Formula & Symmetry & Case & Functional & Result & lab value \\
\hline
natisite-type TiLi$_2$SiO$_5$ & - & (001) plane strained biaxially by -0.75% & PBEsol & lattice constant a 6.385 Å; lattice constant c 4.434 Å; density 3.119 g/cm³; mean distance to the nearest neighbour 1.743 Å; shortest distance from Si to its first shell of neighbours 1.636 Å; longest distance from Si to its first shell of neighbours 1.636 Å & unstrained TiLi2SiO5 (P4/nmm): a = 6.438, c = 4.4 Å (X-ray powder diffraction) \\
orthorhombic La$_2$NCl$_3$ & No. 72 & (001) plane strained biaxially by -0.5% & PBEsol & lattice constant a 6.787 Å; lattice constant b 13.62 Å; lattice constant c 6.085 Å; density 4.701 g/cm³; mean distance to the nearest neighbour 2.622 Å; shortest distance from Cl to its first shell of neighbours 2.882 Å & La2NCl3 (Ibam): a = 13.758, b = 6.922, c = 6.185 Å (on the paper's own axes) \\
trigonal Ga$_5$InSbAs$_5$ & No. 156 & - & r²SCAN & lattice constant a 4.116 Å; lattice constant c 20.19 Å; density 5.379 g/cm³; mean distance to the nearest neighbour 2.474 Å; shortest distance from In to its first shell of neighbours 2.580 Å; longest distance from In to its first shell of neighbours 2.816 Å & - \\
monoclinic ZnCdMgO$_3$ & No. 8 & pressure: 12 GPa & PBEsol & lattice constant a 10.84 Å; lattice constant b 3.234 Å; lattice constant c 4.564 Å; density 5.715 g/cm³; mean distance to the nearest neighbour 1.950 Å; shortest distance from Mg to its first shell of neighbours 1.908 Å & - \\
trigonal ordered MgS$_{0.5}$Te$_{0.5}$ & No. 156 & (0001) plane strained biaxially by -2% & PBEsol & lattice constant a 4.207 Å; lattice constant c 14.08 Å; density 3.205 g/cm³; mean distance to the nearest neighbour 2.545 Å; shortest distance from Te to its first shell of neighbours 2.698 Å; longest distance from Te to its first shell of neighbours 2.790 Å & - \\
IrRhCo2 & R-3m & - & PBEsol & lattice constant a 2.618 Å; lattice constant c 24.90 Å; density 13.92 g/cm³; mean distance to the nearest neighbour 2.565 Å & - \\
TaWSi2C4 & P3m1 & - & r²SCAN & lattice constant a 3.168 Å; lattice constant c 10.98 Å; density 8.158 g/cm³; mean distance to the nearest neighbour 1.946 Å; shortest distance from Ta to its first shell of neighbours 2.048 Å; longest distance from Ta to its first shell of neighbours 2.160 Å & - \\
MgZn2O3 & P3m1 & - & LDA & lattice constant a 3.194 Å; lattice constant c 7.774 Å; density 4.909 g/cm³; mean distance to the nearest neighbour 1.948 Å & - \\
trigonal In$_4$Te$_2$SeS & No. 156 & - & PBE+D3(BJ) & lattice constant a 4.149 Å; lattice constant c 16.83 Å; density 5.463 g/cm³; mean distance to the nearest neighbour 2.728 Å; shortest distance from S to its first shell of neighbours 2.609 Å; longest distance from S to its first shell of neighbours 2.609 Å & - \\
orthorhombic NbAlPb$_2$O$_6$ & No. 25 & (001) plane strained biaxially by +1.5% & LDA & lattice constant a 3.961 Å; lattice constant b 7.854 Å; lattice constant c 3.888 Å; density 8.653 g/cm³; mean distance to the nearest neighbour 2.048 Å; shortest distance from Al to its first shell of neighbours 1.921 Å & - \\
hexagonal Na$_3$Sb & - & (11$\bar{2}$0) plane strained biaxially by +1.2% & PBEsol & lattice constant a 5.345 Å; lattice constant c 9.543 Å; density 2.707 g/cm³; mean distance to the nearest neighbour 3.120 Å; shortest distance from Na to its first shell of neighbours 3.066 Å; longest distance from Na to its first shell of neighbours 3.508 Å & unstrained Na3Sb (Na3As type, P63/mmc): a = 5.355, c = 9.496 Å; unstrained Na3Sb (P63/mmc): density 2.69 g/cm³ (X-ray density) \\
tetragonal HfGeO$_4$ & No. 88 & - & PBE & lattice constant a 4.889 Å; lattice constant c 10.59 Å; density 8.269 g/cm³; mean distance to the nearest neighbour 1.851 Å & a = 4.85, c = 10.5 Å (scheelite) \\
hexagonal CoIrGe & No. 194 & - & PBEsol & lattice constant a 4.036 Å; lattice constant c 5.367 Å; density 14.21 g/cm³; mean distance to the nearest neighbour 2.448 Å; shortest distance from Co to its first shell of neighbours 2.330 Å; longest distance from Co to its first shell of neighbours 2.330 Å & - \\
monoclinic Ge$_5$C$_3$ & No. 8 & (001) plane strained biaxially by +1.5% & PBEsol & lattice constant a 11.08 Å; lattice constant b 3.414 Å; lattice constant c 6.253 Å; density 5.655 g/cm³; mean distance to the nearest neighbour 1.914 Å; shortest distance from Ge to its first shell of neighbours 1.983 Å & - \\
monoclinic V$_2$TaNbO$_8$ & No. 6 & (001) plane strained biaxially by +0.5% & PBE & lattice constant a 4.750 Å; lattice constant b 3.050 Å; lattice constant c 9.418 Å; density 6.131 g/cm³; mean distance to the nearest neighbour 1.931 Å; shortest distance from Ta to its first shell of neighbours 1.894 Å & - \\
trigonal Ta$_2$ZrC$_3$ & No. 164 & +0.8% axial strain in the [0001] direction & r²SCAN & lattice constant a 3.200 Å; lattice constant c 7.934 Å; density 11.54 g/cm³; mean distance to the nearest neighbour 2.254 Å; shortest distance from Ta to its first shell of neighbours 2.235 Å; longest distance from Ta to its first shell of neighbours 2.252 Å & - \\